Calculated properties

r2SCAN predicts that Eu2H2ICl in P4mm, tetragonal has a ΔH_f of -1.54 eV/atom.
r2SCAN gives Th2Fe8Co9 in R-3m, rhombohedral a net magnetic moment μ of 1.85 μB per atom.
PBE predicts that Li2BaSi2 in I4/mmm, tetragonal has a ρ of 3.10 g/cm3, a formation energy with respect to competing phases of 70 meV/atom, an E_coh of 3.15 eV/atom and a D(E_F) of 0.53 per eV per atom.
r2SCAN gives Lu2HgS4 in Fd-3m, cubic a ρ of 6.63 g/cm3 and an E_coh of 4.73 eV/atom.
r2SCAN predicts that BiHf2TaO8 in P2, monoclinic has a cell volume per atom of 12.9 A^3/atom.
r2SCAN gives La2Ru3Zn14 in R-3m, rhombohedral a net magnetic moment μ of 0.00 μB per atom.
r2SCAN+rVV10 gives Zn2(OH)4·3H2O in C2, monoclinic a position of the strongest Raman peak above 50 cm⁻¹ of 2965 cm-1, a Raman scattering efficiency of the strongest peak above 50 cm⁻¹ of 84.4 10⁻⁹ per cm and steradian, a total Raman efficiency S_tot for shifts above 50 cm⁻¹ without LO lines of 300.8 10⁻⁹ per cm and steradian, a Raman peak area ratio A_strongest/A_total for non-LO modes above 50 cm⁻¹ of 28 % and a frequency of the highest optical mode at q = 0 neglecting LO–TO splitting of 3756 cm-1.
r2SCAN predicts that Gd2Mg3Tl3 in Fmmm, orthorhombic has a ρ of 8.26 g/cm3, a formation energy with respect to competing phases of 42 meV/atom, an E_coh of 2.71 eV/atom and a D(E_F) of 0.50 per eV per atom.
r2SCAN gives Heusler Rh2CuSn in Fm-3m a cell volume per atom of 14.6 A^3/atom. In the lab, it shows a volume of 14.51 Å³/atom (diffraction).
r2SCAN gives La2Cu2O5 in P4/mmm, tetragonal a ΔH_f of -2.30 eV/atom.
r2SCAN+rVV10 gives YPtSb in F-43m, cubic a net magnetic moment μ of 0.00 μB per atom.
r2SCAN+U gives Cs2NiO2(O2) in C2/c a cell volume per atom of 22.8 A^3/atom.
r2SCAN predicts that UCo3B2 in P6/mmm, hexagonal has a ρ of 11.35 g/cm3, a formation energy with respect to competing phases of -47 meV/atom, an E_coh of 5.69 eV/atom and a D(E_F) of 0.40 per eV per atom.
HSE06 gives Li4LuO2F3 in R3m, rhombohedral a calculated E_g of 6.32 eV.
r2SCAN predicts that CsVN2 in Fd-3m, cubic has a cell volume per atom of 18.0 A^3/atom.
r2SCAN predicts that Lu2Ni14As3 in R3m, rhombohedral has a ρ of 9.86 g/cm3, a formation energy with respect to competing phases of 82 meV/atom, an E_coh of 4.66 eV/atom and a D(E_F) of 0.68 per eV per atom.
r2SCAN+D4 predicts that NH4HPCl3 in P-1, triclinic has a calculated minimum vertical gap between the valence and conduction bands of 4.05 eV.
r2SCAN+U+rVV10 gives Fe2(OH)2F4·3H2O in C2 a ρ of 2.51 g/cm3 and a formation energy with respect to competing phases of 27 meV/atom.
r2SCAN gives Li2AlBO4 in I-4, tetragonal a net magnetic moment μ of 0.00 μB per atom.
r2SCAN+rVV10 predicts that InCl in Cmcm, orthorhombic (gap: HSE06, wavelength: 450, thickness: 500) has a calculated Kane energy at the minimum direct band gap of 0.39 eV.
r2SCAN gives RhIn4 in Amm2, orthorhombic a net magnetic moment μ of 0.00 μB per atom.
PBE gives Ti2Ni in I4/mcm a ΔH_f of -0.28 eV/atom. In the lab, Ti2Ni (Fd-3m) shows a formation enthalpy of -75.9 kJ/mol (solution calorimetry in liquid Al).
r2SCAN+D4 predicts that SbSe2F6 in P-1, triclinic has a ρ of 4.31 g/cm3 and a formation energy with respect to competing phases of 5 meV/atom.
r2SCAN+U predicts that MoO3 in P4/nmm, tetragonal has a calculated E_g of 0.30 eV. Experiment gives MoO3 (orthorhombic layered, Pnma) a band gap of 3.0 eV.